Calculations on the (101) surface of Zr2Ir (space group I4/mcm) (8.5 Å film) with DFT-LDA yield a density of states within about 0.2 eV of the Fermi level of 1.094 states/eV per atom.

With PW91, we obtain for a neutral O vacancy (next to 2 Ge and 1 Ti) in HfTiGe2O8 (space group Immm) (36-atom cell, from the pure elements) (remark: doubtful: it includes the strain energy of another functional's geometry) a formation energy of 4.23 eV.

Calculations on a neutral H interstitial in ScAlO3 (space group R3c) (70-atom cell) with r2SCAN+D3(BJ)-ATM yield a net spin moment of the cell of 1 μB and a largest spin moment on one atom of 0.087 μB.

With DFT (PBEsol), we obtain for rhombohedral CdZnO2 (space group R-3m, rhombohedral) a lattice constant a of 3.160 Å, a lattice constant c of 15.73 Å, a density of 7.682 g/cm³, a mean distance to the nearest neighbour of 2.206 Å and a mean distance from Cd to its 6 nearest neighbours of 2.339 Å.

With revPBE+D3(BJ), we obtain for tetragonal AlCu (space group P4/mmm, tetragonal) a volume of 12.6 Å³/atom. In experiments on AlCu (C2/m), the volume is 14.03 Å³/atom (diffraction).

With DFT (PBEsol), we obtain for the orthorhombic TiAl2(010) surface (space group Cmmm, orthorhombic) (18.2 Å film) a density of states within about 0.2 eV of the Fermi level of 0.470 states/eV per atom.

With PET-MAD-S 1.6 (machine-learned potential), we obtain for rhombohedral InAlS3 (space group R3c, rhombohedral) a bulk modulus of 88 GPa.

Calculations on substitutional calcium on the lanthanum site (CaLa) (next to 8 La, 2 Pb and 2 Sn) in tetragonal La6PbSn (space group P4/mmm, tetragonal) (16.7% Ca) with DFT (PBE) yield a density of states within about 0.4 eV of the Fermi level of 1.209 states/eV per atom.

Calculations on N substituting for O (next to 2 Ta) in K2TaSbO6 (space group P4/mmm) (3.33% N) with optB88-vdW yield a net spin moment of the cell of 1.075 μB and a largest spin moment on one atom of 0.749 μB.

Calculations on the tetragonal TiVC2(110) surface (space group P4/mmm, tetragonal) (8.4 Å film) with SevenNet-l3i5 (machine-learned potential) yield a surface energy of 1.59 J/m2.

With HSE06 hybrid DFT, we obtain for a two-dimensional (2D) nanosheet of rhombohedral GeSb2Te4 (space group R3m, rhombohedral) (1 layer) a calculated smallest direct gap of 0.738 eV.

With DFT (PBEsol), we obtain for a (100) film of GeO2 (about 11 Å thick) a lattice constant a of 2.887 Å, a lattice constant b of 4.426 Å, a mean distance to the nearest neighbour of 1.858 Å and a height between the outermost atoms of 10.79 Å.

With PBE+D3(BJ), we obtain for Ga2TeSe (space group P-3m1) a hole mass (harmonic mean over directions) of 0.131 m_e.

With DFT (PBEsol), we obtain for orthorhombic HfTiZr2O8 (space group C222, orthorhombic) a shear modulus (Hill average) of 43.61 GPa, a Young's modulus (Hill average) of 121.4 GPa and an energy of mixing from HfZrO4 and TiZrO4 in the I-4m2 structure of 3.709 meV/atom.

Calculations on the monoclinic YIn2GaN4(010) surface (space group Cm, monoclinic) (8.9 Å film) with RPBE yield an electron affinity of 3.51 eV.

Calculations on the orthorhombic Mg3Cu5(010) surface (space group Amm2, orthorhombic) (6.0 Å film) with DFT (PBEsol) yield a work function of 4.08 eV.

Calculations on substitutional hafnium on the tantalum site (Hf_Ta) in trigonal TaNbVN3 (space group P3m1, trigonal) (1 in 4) with SevenNet-0 (machine-learned potential) yield a substitution energy of -1.02 eV.

Calculations on HfZr3C3N (space group Amm2) with optB88-vdW yield a formation energy of -1.37 eV/atom.

With r2SCAN meta-GGA, we obtain for the (11-20) surface of TaSiC2 (space group R3m) (4.8 Å film) a work function of 4.43 eV.

With MACE-MPA-0+D3(BJ) (machine-learned potential), we obtain for substitutional cadmium on the indium site (CdIn) in hexagonal InTe (space group P63/mmc, hexagonal) (1 in 16) a substitution energy of 0.32 eV.

Calculations on the tetragonal CoNiAl2(110) surface (space group P4/mmm, tetragonal) (11.9 Å film) with DFT (PBEsol) yield a work function of 4.87 eV.

With WC, we obtain for the (010) surface of cotunnite (PbCl2) (space group Pnma) (9.0 Å film) an electron affinity of 3.66 eV.

Calculations on the rhombohedral CdZnAsI(11-20) surface (space group R3m, rhombohedral) (8.9 Å film) with DFT (PBE) yield an electron affinity of 3.80 eV.

Calculations on a neutral hydrogen-site vacancy (VH) in orthorhombic NaOH (space group Pbcm, orthorhombic) (24-atom cell, from the pure elements) with SevenNet-l3i5 (machine-learned potential) yield a formation energy of 2.70 eV.